DFT results

crystal  symmetry  case  functional  remark  result  expt.
monoclinic K2LiVO4  P2_1, monoclinic  -  r2SCAN  -  volume per atom 15.5 Å^3/atom  K2LiVO4 (C2/m): volume 15.24 Å³/atom (diffraction)
hexagonal LiBeP  P6_3mc, hexagonal  -  r2SCAN+rVV10  -  mass density 2.18 g/cm3; E_coh per atom 3.64 eV per atom  LiBeP (anti-PbFCl type, P4/nmm): density 1.98 g/cm³
hexagonal cesium dibromochloride  P6_3/mmc, hexagonal  -  HSE06+D3  -  theoretical E_g 2.50 eV  -
monoclinic LiYMgWN4  P2_1/c, monoclinic  -  a symmetry test for piezoelectricity  -  maximum electromechanical coupling coefficient k_t² 0.0 %; maximum longitudinal piezoelectric strain coefficient 0.0 pC/N; magnitude of the longitudinal piezoelectric coefficient d_33 along c 0.0 pC/N; piezoelectric coefficient e_33 along the direction of its maximum 0.00 C/m2; largest thin-film transverse piezoelectric coefficient e31,f 0.00 C/m2; maximum piezoelectric voltage constant g_33 0.0 mV m/N  -
tetragonal ErNi2P2(001) surface  I4/mmm, tetragonal  treated as non-magnetic  r2SCAN  -  γ_surf 1.50 J/m²  -
hexagonal hafnium dichloride  P6_3/mmc, hexagonal  -  r2SCAN+rVV10  -  formation energy from the elements -1.87 eV per atom  -
monoclinic K2PdV2O7  C2/c, monoclinic  -  r2SCAN+rVV10  -  net magnetization 0.00 μB per atom  -
rhombohedral SiS2F12  R-3, rhombohedral  -  r2SCAN+rVV10  -  theoretical E_g 5.74 eV  -
hexagonal LiIrMo3O8  P6_3mc, hexagonal  temperature: 300  HSE06  -  lattice thermal conductivity (LTC) along the highest-LTC direction, HSE06-BTE, 300 K 31.52 W/m-K; mean phonon thermal conductivity κ_ph at room temperature for isotopically pure material (Boltzmann transport, HSE06) 29.90 W/m-K; HSE06-BTE ratio of four-phonon to total scattering for heat-conducting modes at room temperature 1.4 %; Λ_50 at room temperature (phonon BTE, HSE06) 158.0 nm; κ_ph(300 K) along a from HSE06 Boltzmann transport calculations 31.52 W/m-K; b-axis lattice thermal conductivity at room temperature (HSE06, phonon BTE) 31.52 W/m-K  -
hexagonal LiNbB4  P6/mmm, hexagonal  spin-orbit: if heavy  isotropic Eliashberg theory in r2SCAN  -  superconducting transition temperature from isotropic Eliashberg theory 0.0 K  -
monoclinic CdZnInSbTe2  Cc, monoclinic  -  r2SCAN+rVV10  -  formation energy from the elements -0.38 eV per atom  -
triclinic V7SbO20(021) surface  P1, triclinic  -  r2SCAN+rVV10  may be polar  γ_surf 0.58 J/m²  -
tetragonal Cu4Mn13Al11Te32  P-4, tetragonal  -  r2SCAN+rVV10  -  mass density 4.94 g/cm3; energy relative to competing phases 29 meV atom⁻¹; E_coh per atom 3.53 eV per atom; DOS(E_F) 0.30 per eV per atom  -
orthorhombic MgGa3GeN5  C222_1, orthorhombic  -  HSE06  -  theoretical minimum vertical gap between the valence and conduction bands 3.29 eV; theoretical band gap including spin-orbit coupling 3.29 eV  -
WMoTe4  P-6m2  temperature: 300  Boltzmann equation in r2SCAN+rVV10  -  r²SCAN+rVV10 κ_l,avg at room temperature 17.6 W/m-K; lowest directional κ_L at room temperature (r2SCAN, phonon BTE) 1.72 W/m-K; κ_L anisotropy (max/min) at room temperature from the r²SCAN phonon BTE 14.89; average phonon linewidth-to-frequency ratio at room temperature from the Boltzmann transport equation with r2SCAN 0.36 %; fraction of the phonon thermal conductivity carried by interband tunneling at room temperature (r2SCAN BTE) 0.18 %  -
tetragonal Ni6Be5Zn3  P4/mmm, tetragonal  -  r2SCAN  -  formation energy from the elements -0.36 eV per atom  -